MACE-MPA-0 (machine-learned potential) predicts that magnesium cadmium zinc sulfide (MgCdZn4S6) [R3m] (+1% (11-20) biaxial strain, out-of-plane dimension fixed) has an energy difference ΔE with respect to the unstrained lattice of 1.949 meV per atom and a mean in-plane stress σ∥ (positive = tensile) of 1.410 GPa.

PBEsol gives Ba2ZrTiO6 [P4mm] a formation energy from the elements of -3.29 eV/atom.

PET-OMat-S (machine-learned potential) gives HfMoWTiO8 [Pmmm] (under biaxial strain of +2% in the (100) plane) (remark: doubtful: it relaxed to a cell whose proportions differ from the given one's by over 8%) an energy difference ΔE with respect to the unstrained lattice of 8.247 meV per atom and a mean in-plane stress σ∥ (positive = tensile) of 5.296 GPa.

r²SCAN predicts that hafnium zirconium oxide (HfZrO4) [Pc] (under biaxial strain of -1.6% in the (001) plane) has a directionally averaged hole effective mass (harmonic mean) of 2.133 m_e, an energy difference ΔE with respect to the unstrained lattice of 8.336 meV per atom and a mean in-plane stress σ∥ (positive = tensile) of -7.061 GPa.

PBE predicts that SnPb2SiGe4 [Amm2] (+1.5% (010) biaxial strain, out-of-plane dimension fixed) (remark: doubtful: the average over energy may be far from the value at the Fermi level itself, and can even change the other way) has a DOS within ~0.2 eV of EF of 0.141 states/eV per atom.

PBEsol gives indium gallium nitride (In2GaN3) [Imm2] a theoretical density of 6.743 g/cm3, a mean nearest-neighbour (NN) spacing of 2.019 Å, a length of lattice vector a of 3.395 Å, a cell parameter along the b axis of 10.24 Å, a cell length c of 4.838 Å and an average of the 4 shortest interatomic distances from the N site of 2.091 Å.

r²SCAN gives RuNi3Ge4 [Pm] (+1.2% uniaxial strain along [001]) a DOS within ~0.2 eV of EF of 0.250 states/eV per atom.

r²SCAN gives MnGeO3 [R3c] (remark: not the ground state) an electron effective mass m* of 0.26 m_e.

PET-OMat-S (machine-learned potential) predicts that PdPt2Ni9 intermetallic [P4/mmm] has a wavenumber of the lowest-lying optical phonon at the Brillouin zone centre (negative if imaginary) of 79.76 1/cm.

SevenNet-0 (machine-learned potential) gives cadmium tin oxide (CdSnO2) [P4mm] (remark: doubtful: it includes the strain energy of another functional's geometry) a formation energy from the elements of -1.04 eV/atom.

r²SCAN predicts that magnesium beryllium nitride (MgBe2N2) [P-3m1] has a static dielectric constant of 11.6.

PBE+D4 gives HgCuSTe [P3m1] a V/N of 24.9 Å3/atom.

MACE-MPA-0 (machine-learned potential) gives hafnium zirconium sulfide (HfZr3S8) [P4/mmm] a formation energy from the elements of -1.28 eV/atom.

SCAN predicts that B5P3As2 [R3m] has an electron effective mass m* of 0.31 m_e.

PBEsol predicts that Ru4GeSi3 [R3] has a V/N of 13.2 Å3/atom.

WC predicts that MnCo intermetallic [P4/mmm] (under biaxial strain of -3% in the (110) plane) has a DOS(EF) of 1.064 states/eV per atom, an average Fermi velocity of 3.695 10⁵ m/s, a spin polarisation in the vicinity of the Fermi level of 34.13 % and a maximum spin magnetic moment on a single atom of 0.798 μ_B.

PBEsol gives SnGeSiO6 [P2] a calculated minimum direct band gap of 2.724 eV.

PBE+D3(BJ) gives AsNbS4 [Cm] a DOS within ~0.2 eV of EF of 0.159 states/eV per atom.

SCAN predicts that cubic ReO3 (at p = 15 GPa) (remark: doubtful) has a DOS within ~0.2 eV of EF of 0.197 states/eV per atom.

rSCAN predicts that tungsten molybdenum telluride (W3MoTe8) [Pm] has a DOS within ~0.4 eV of EF of 0.270 states/eV per atom.

LDA predicts that HfSSe [P-3m1] (at p = 8 GPa) has a calculated electronic band gap of 0.00 eV.

LDA gives lead hafnium zirconium oxide (Pb2HfZrO6) [Fm-3m] a calculated minimum direct band gap of 2.307 eV.

PBE gives ε-Au3In a V/N of 18.9 Å3/atom. Experiment gives it a volume of 17.98 Å³/atom (diffraction).

PBE0@PBE predicts that Nb2O5 [Pmmn] has a calculated electronic band gap of 4.80 eV. When Nb2O5 (phase not stated) is measured, the band gap is 3.4 eV (n-type).